| Crystal | Symmetry | Case | Theory | Remark | Result | observed |
|---|---|---|---|---|---|---|
| MoCrCN | R3m, rhombohedral | - | PET-OMat-S (machine-learned potential) | - | lowest optical phonon at the zone centre (negative if imaginary) 188.9 cm⁻¹ | - |
| InRbS2 | I-42d, tetragonal | - | PBEsol | - | volume 29.6 Å³/atom | InRbS2 (C2/c): volume = 29.33 Å³/atom (diffraction) |
| shandite SnInCo3S2 | - | (11-20) biaxial strain, ε = +1.5% | PET-OMat-S (machine-learned potential) | - | energy relative to the unstrained cell 4.153 meV/atom; mean in-plane stress, positive in tension 2.772 GPa | - |
| Ti3Sr2BaO9 | P4/mmm, tetragonal | -1.5% uniaxial strain parallel to [110] | PBEsol | - | mean transverse strain 0.369 % | - |
| Mo3Ti3C2N4 | P-3m1, trigonal | [11-20], [1-100] shear strain component = +1.2% | PET-OMat-S (machine-learned potential) | - | energy relative to the unstrained cell 0.662 meV/atom; shear stress 1.756 GPa | - |
| Sc2GaAlO6 | Cm | at 5 GPa | PBE0 | - | calculated smallest direct gap 6.392 eV | - |
| Al2Co4NbTi | P-4m2, tetragonal | - | PET-OMat-S (machine-learned potential) | - | volume 12.9 Å³/atom | - |
| NaCuO | I4/mmm | -3.6% biaxial strain in the (001) plane | PBE | doubtful | mean in-plane stress, positive in tension -5.062 GPa | - |
| SnTiPb2O6 | Pmm2, orthorhombic | (001) biaxial strain, ε = -1.5% | LDA | - | calculated smallest direct gap 2.074 eV | - |
| ordered Hg0.5Cd0.5S0.75Se0.25 | P3m1, trigonal | - | PBE+D3 | - | shear modulus (Hill average) 13.69 GPa; Young's modulus (Hill average) 37.87 GPa; elastic constant C11 74.05 GPa; elastic constant C12 48.29 GPa; elastic constant C13 39.34 GPa; elastic constant C33 83.26 GPa | - |
| TaVO5 | Pmn21 | - | LDA | doubtful | electron effective mass 2.44 m_e | - |
| wurtzite cadmium(II) telluride | - | - | B3LYP | - | calculated smallest direct gap 1.886 eV | CdTe (P63mc): band gap = 1.47 eV (film, UV-Vis absorption) |
| trirubidium antimonide | Fm-3m, cubic | at a pressure of 2 GPa | r2SCAN | - | volume 38.4 Å³/atom | - |
| PtSnTe4 | P-3m1, trigonal | - | rVV10 | - | bulk modulus 49 GPa | - |
| PtSTe | P3m1, trigonal | at a pressure of 1.5 GPa | r2SCAN+D3(BJ) | - | volume 20.3 Å³/atom | - |
| ordered Ga0.6Al0.4P0.6As0.4 | R3m, rhombohedral | [0001], [1-100] shear strain component = +1.5% | PBEsol | - | mean distance to the nearest neighbour 2.382 Å; shortest distance from Al to its first shell of neighbours 2.367 Å; longest distance from Al to its first shell of neighbours 2.426 Å | - |
| CuAl3 | R-3m | +1.5% biaxial strain in the (11-20) plane, other dimensions held | PBE | doubtful | mean Fermi velocity 10.30 10⁵ m/s; mean in-plane stress, positive in tension 2.750 GPa | - |
| GeSi5 | Imm2, orthorhombic | - | GFN1-xTB (tight binding) | - | volume 22.4 Å³/atom | - |
| RuHfPb2O6 | C2/m, monoclinic | - | LDA | - | density of states within about 0.2 eV of the Fermi level 0.352 states/eV per atom; spin polarisation near the Fermi level -72.88 %; largest spin moment on one atom 1.324 μB | - |
| Mo2WTaP4 | Pmm2, orthorhombic | - | PBE | - | volume 14.9 Å³/atom | - |
| lanthanum aluminium oxide | P63/mmc, hexagonal | - | PBEsol | without LO-TO splitting | highest zone-center phonon 890 cm-1 | - |
| indium(II) sulfide | - | nanosheet, in-plane εxx = εyy = +1% | HSE06@PBE | - | electron affinity 3.48 eV | - |
| ZrCl4 | P2/c | -2.4% uniaxial strain along [100] | PBE+D3(BJ) | - | energy relative to the unstrained cell 0.842 meV/atom; uniaxial stress, positive in tension -0.330 GPa | - |
| ordered In0.25Ga0.25Al0.5N | Pm, monoclinic | (010) biaxial strain, ε = +0.75% | PBEsol | - | longest distance from N to its first shell of neighbours 2.164 Å; strain normal to the (010) plane -0.502 % | - |